How well do first-principles methods describe BaGaB4O8(OH)·H2O (P-1)?

Volume
- calculated, r2SCAN: 10.78 Å³/atom
- lab: 10.69 Å³/atom (293 K, diffraction)